DFT results

D03 triiron silicide, uniaxially strained by -2.4% along [001], zero transverse strain by MVS => DOS near EF (about ±0.2 eV) 0.710 states/eV per atom, average Fermi velocity 4.140 10⁵ m/s, spin polarization P close to the Fermi level -49.79 %, largest atomic spin magnetic moment 2.692 Bohr magnetons [lab value: unstrained Fe3Si (Fm-3m): ordered moment 1.2 μB (for Fe)]
Ag₆As₂O₆SeS in R3, rhombohedral by LDA => electron effective mass m* 0.19 m_e
TaNb₂N₃ in P6₃/mmc, hexagonal by MACE-MPA-0 (machine-learned potential) => average volume per atom 10.8 Å^3/atom
NaLiSn₂Br₆ in R3, rhombohedral by HISS+SOC (remark: without LO-TO splitting) => maximum zone-center phonon frequency (no LO-TO splitting) 219 cm^-1